WC predicts that CsSbN$_{2}$ (space group No. 227) (remark: doubtful: the gap is so narrow that the bands may be crossed or inverted) has a calculated band gap of 0.09 eV.
PBEsol+DMFT predicts that AgMnTe2 (space group R3m) (remark: not the ground state) has a calculated band gap of 0.00 eV.
MGGAC predicts that Ti4CoCu3 (space group Pmm2) has a calculated band gap of 0.00 eV.
B1WC predicts that RuAgF$_{6}$ (space group No. 163) has a calculated band gap of 2.50 eV.
HSE06 predicts that Al$_{4}$Co$_{5}$ (space group No. 139) has a calculated band gap of 0.00 eV.
HSE06 predicts that BaGe$_{3}$Te$_{4}$ (space group No. 6) (-0.75% (100) biaxial strain) has a calculated band gap of 0.82 eV.
LDA gives lead(II) metavanadate (PbV$_{2}$O$_{6}$) (space group No. 162) a calculated band gap of 0.25 eV. In the lab, PbV2O6 (Pnma) shows a band gap of 2.6 eV.
LAK predicts that ZrWN$_{2}$ (space group No. 174) has a calculated band gap of 0.00 eV.
HSE06 predicts that SrAg$_{2}$GeS$_{2}$Se$_{2}$ (space group No. 1) (P1 chemical order, 50% hetero-pairs) has a calculated band gap of 1.11 eV.
HSE06 predicts that selenium(VI) oxide (SeO$_{3}$) (space group No. 182) has a calculated band gap of 0.31 eV.
PBEsol gives Sn$_{2}$Ge$_{4}$SeTe$_{5}$ (space group No. 12) a calculated band gap of 0.00 eV.
HSE06 gives tetragonal plumbous oxide ([110] axis strained by +2%, remaining dimensions unchanged) a calculated band gap of 2.05 eV. As measured, unstrained PbO (α-PbO litharge, tetragonal, P4/nmm) has a band gap of 1.92 eV.
HSE06 gives BaMnSb2O8 (space group C2/m) a calculated band gap of 3.30 eV.
HSE06 predicts that Pb$_{3}$SiO (space group No. 221) has a calculated band gap of 0.00 eV.
HSE06+D3(BJ) gives C$_{12}$H$_{16}$NiO$_{2}$S$_{8}$ (space group No. 2) a calculated band gap of 0.96 eV.
PBEsol+DMFT predicts that ThCr2Si2-type SmCo2P2 (-1.6% [001] uniaxial strain) (remark: 4f levels left out) has a calculated band gap of 0.00 eV.
HSEsol gives Nb$_{2}$CoAl$_{4}$ (space group No. 8) (FM ordering) a calculated band gap of 0.00 eV.
r2SCAN+SOC predicts that AgAlS2 (space group Pna21) (+3% uniaxial strain along [001], other dimensions held) has a calculated band gap of 2.48 eV. In experiments on unstrained AgAlS2 (I-42d), the band gap is 3.13 eV (single crystal, room-temperature gap).
HSE06 gives GeSb$_{2}$S$_{4}$ (space group No. 119) a calculated band gap of 0.00 eV.
r2SCAN predicts that Co$_{3}$Si (space group No. 194) (uniaxial strain ∥ [1$\bar{1}$00]: -3%) has a calculated band gap of 0.00 eV. In experiments on unstrained Co3Si (phase not stated), the band gap is 0 eV (metallic, no gap).
PBEsol predicts that Sn$_{2}$OF$_{2}$ (space group No. 137) has a calculated band gap of 1.94 eV.
PBEsol+DMFT gives diiron silicide (Fe$_{2}$Si) (space group No. 164) (+1% (0001) biaxial strain) a calculated band gap of 0.00 eV.
PBEsol+U predicts that CdCr$_{2}$GeO$_{6}$ (space group No. 146) has a calculated band gap of 2.17 eV.
mBJ gives Ag3Cu3P2S8 (space group P1) a calculated band gap of 1.89 eV. Measurements on Ag1.5Cu1.5PS4 (alloy, Pmn21) find a band gap of 2.37 eV (diffuse reflectance).
r2SCAN predicts that TiWRu$_{3}$Co$_{3}$ (space group No. 115) has a calculated band gap of 0.00 eV.
PBEsol gives Fe$_{5}$Al$_{3}$ (space group No. 65) (uniaxial strain ∥ [001]: +1.5%) a calculated band gap of 0.00 eV.
PBEsol gives Al7InAs8 (space group P-3m1) (on the lattice of Al7InP8) a calculated band gap of 0.00 eV.
HISS gives IrCo5Ag2 (space group Amm2) a calculated band gap of 0.00 eV.
HSE06 gives silver(I) dicyanamide (AgC$_{2}$N$_{3}$) (space group No. 62) (at p = 6 GPa) a calculated band gap of 4.61 eV.
HSE06 predicts that ε-Ag$_{3}$Sn has a calculated band gap of 0.00 eV. When Ag3Sn (Pmmn) is measured, the band gap is 0 eV (a metal, no gap).
mBEEF gives Ba$_{4}$Bi$_{2}$O (space group No. 107) a calculated band gap of 0.93 eV.
HSE06+D3(BJ) predicts that HgB2C8N8 (space group #164) (at the lattice parameters of ZnB2C8N8) has a calculated band gap of 6.10 eV.